DFT results

## GaAlO3 [R-3]
HSE06@PBE results
calculated bandgap: 5.48 eV
experimental value: GaAlO3 (alloy, R-3c): band gap 6.45 eV (film, XPS energy-loss onset)

## monoclinic ordered Sn<sub>0.25</sub>Ge<sub>0.75</sub>O<sub>2</sub> [P2, no. 3], -2% uniaxial strain along [001]
DFT (PBEsol) results
lowest optical phonon frequency at Γ (imaginary shown as negative): 161.3 cm^-1
one-third of the trace of the high-frequency dielectric tensor: 4.591
direction-averaged n(0): 2.143

## rhombohedral Hf<sub>8</sub>C<sub>5</sub> [R-3m, no. 166], -1% biaxial strain in the (0001) plane
revTPSS results
N(E) within ~0.4 eV of E<sub>F</sub>: 0.402 states/eV per atom

## aluminium antimonide (AlSb), +1.6% biaxial strain in the (001) plane
PBEsol+D3(BJ)-ATM results
cell volume per atom: 28.8 Å³/atom
experimental value: unstrained AlSb (F-43m): volume 28.86 Å³/atom (diffraction)

## tetragonal TiCoNiAl [P4mm, no. 99]
DFT (PBEsol) results
N(E) within ~0.2 eV of E<sub>F</sub>: 0.939 states/eV per atom
⟨v<sub>F</sub>⟩: 2.608 10⁵ m/s
maximum atom-resolved spin moment: 0.012 μ_B

## rhombohedral LaBi<sub>2</sub>ScO<sub>6</sub> [R3, no. 146]
PET-OMat-S (machine-learned potential) results
c<sub>44</sub>: 37.60 GPa
Poisson's ratio from the Hill-averaged bulk and shear moduli: 0.365
longitudinal acoustic velocity (polycrystalline average): 3.860 km/s
S-wave velocity of the polycrystalline material: 1.778 km/s
elastic-constant Debye temperature T<sub>D</sub>: 237.1 K

## TaWMo2Se8, sheet
DFT-LDA results
work function Φ: 5.63 eV

## tetragonal ZnZr<sub>2</sub> [I4/mmm, no. 139]
DFT-LDA results
lowest optical phonon frequency at Γ (imaginary shown as negative): 121.9 cm^-1

## cubic cerium(IV) oxide, +0.5% biaxial strain in the (111) plane
LAK results
E<sub>strain</sub>: 0.275 meV per atom
mean biaxial stress (tension positive): 1.027 GPa

## orthorhombic Ga<sub>2</sub>AlP<sub>3</sub> [Cmc2<sub>1</sub>, no. 36]
revPBE results
hole eff. mass (directional harmonic avg.): 0.334 m_e

## rhombohedral AlGaMgO<sub>4</sub> [R3m, no. 160]
DFT (PBEsol) results
cell volume per atom: 10.3 Å³/atom

## orthorhombic PbSrRu<sub>2</sub>O<sub>6</sub> [Amm2, no. 38], on the lattice of BaSrRu2O6
SCAN results
N(E) within ~0.2 eV of E<sub>F</sub>: 0.542 states/eV per atom